DFT (PBEsol) predicts that GeZrO4 [Cmmm] has a cell parameter a of 6.537 angstrom, a unit cell dimension b of 6.678 angstrom, a cell parameter along the c axis of 3.060 angstrom, a density ρ of 5.664 g/cm3, a mean nearest-neighbour distance of 1.942 angstrom and a shortest bond length from Ge to its first coordination sphere of 1.891 angstrom.

DFT (PBE) gives Fe2Cd3Ge [Fd-3m] a cell parameter a of 11.84 angstrom.

DFT (PBE) gives InGaAlAs3 [P3m1] (+0.75% uniaxial strain along [11-20]) a cell parameter a of 4.162 angstrom, a cell parameter along the c axis of 10.21 angstrom, a density ρ of 4.705 g/cm3, a mean nearest-neighbour distance of 2.514 angstrom, a shortest bond length from Al to its first coordination sphere of 2.469 angstrom and a distance from Al to its farthest first-shell neighbor of 2.531 angstrom.

Experimentally, TaN (P-6m2) has a = 2.936, c = 2.885 Å (B_h). Experimentally, TaN (hexagonal, P-62m) has a density of 14.1 g/cm³ (directly measured, not X-ray density). DFT (PBE) predicts that theta-TaN [P-6m2] has a cell parameter a of 2.950 angstrom, a cell parameter along the c axis of 2.898 angstrom, a density ρ of 14.82 g/cm3 and a mean nearest-neighbour distance of 2.236 angstrom.

PBE+D3(BJ) gives NbWS2Te2 [P-6m2] a cell parameter a of 3.383 angstrom, a cell parameter along the c axis of 12.70 angstrom, a density ρ of 7.867 g/cm3, a mean nearest-neighbour distance of 2.600 angstrom, a shortest bond length from S to its first coordination sphere of 2.484 angstrom and a distance from S to its farthest first-shell neighbor of 2.484 angstrom.

DFT (PBEsol) gives Sr2Ca2Sb2O [Imm2] a cell parameter a of 4.732 angstrom, a unit cell dimension b of 4.827 angstrom, a cell parameter along the c axis of 16.84 angstrom, a density ρ of 4.446 g/cm3 and a mean nearest-neighbour distance of 2.750 angstrom.

Measurements on TaIrTe4 (Pmn21) find a = 3.8, b = 12.47, c = 13.24 Å (single crystal, single-crystal X-ray diffraction, on the paper's own axes). r2SCAN+D3(BJ) gives Td-TaIrTe4 ((001) plane strained biaxially by +1%) a cell parameter a of 3.821 angstrom, a unit cell dimension b of 12.68 angstrom, a cell parameter along the c axis of 13.19 angstrom, a density ρ of 9.189 g/cm3, a mean nearest-neighbour distance of 2.690 angstrom and a shortest bond length from Te to its first coordination sphere of 2.641 angstrom.

DFT (PBE) predicts that SrHfCu2Sb4 [P4mm] (pressure: 2 GPa) has a cell parameter a of 4.268 angstrom, a cell parameter along the c axis of 10.01 angstrom, a density ρ of 8.011 g/cm3, a mean nearest-neighbour distance of 2.866 angstrom, a shortest bond length from Cu to its first coordination sphere of 2.625 angstrom and a distance from Cu to its farthest first-shell neighbor of 2.663 angstrom.